Computed values

MnCuZn2 (P4/mmm), (110) surface, 3.8 Å film; PBE; density of electronic states g(E) within roughly 0.2 eV on either side of the Fermi level: 0.675 states/eV per atom; spin polarization P close to the Fermi level: -49.79 %; largest local magnetic moment (spin contribution): 3.560 μ_B
2H-AgInO$_{2}$ (P6$_{3}$/mmc, No. 194); HSEsol; calculated electronic band gap: 1.61 eV; vs lab value: AgInO2 (R-3m): optical gap = 1.9 eV (optical onset)
ScZnAlO$_{4}$ (R3m, No. 160); LDA; incompressibility: 201 GPa
Ge$_{2}$SSe (P2$_{1}$/m, No. 11), sheet, layer count 2; LDA; calculated direct gap E$_{g}$,dir: 0.939 eV; vs lab value: bulk Ge2SSe (alloy, Pnma): smallest direct gap = 1.38 eV (polarised absorption and photoreflectance)
RuFe$_{2}$ (Fmmm, No. 69); SevenNet-0 (machine-learned potential); lowest optical phonon frequency at Γ (imaginary shown as negative): 74.25 cm-1
Ga4AlAs2Sb3 (R3m), neutral Ga vacancy (site 1 of 4), 30-atom cell, from the pure elements; PBEsol; formation energy: 2.68 eV
CdI2-type MgI$_{2}$, sheet, layer count 2; rVV10; CBM depth below vacuum: 3.03 eV
PtNiSi2 (Pmc21), (010) surface, 11.7 Å film; optB88-vdW (remark: doubtful: it includes the strain energy of another functional's geometry); surface formation energy: 2.19 J m-2
Al$_{2}$PSb (R3m, No. 160), neutral F$_{\mathrm{i}}$, 28-atom simulation cell; PBEsol; largest displacement magnitude among host-lattice atoms: 0.344 angstrom
MgSn$_{3}$O$_{4}$ (Amm2, No. 38); MACE-MPA-0+D3(BJ) (machine-learned potential); VRH shear modulus G: 18.19 GPa; VRH-averaged elastic modulus E: 47.81 GPa
In$_{6}$TeS$_{5}$, sheet; PBEsol (remark: doubtful); CBM depth below vacuum: 4.45 eV
Zr, (0001) film, approximately 8 Å thick, with Fe on the outermost Zr sites; PBE; magnetic moment per atom: 1.04 Bohr magnetons per atom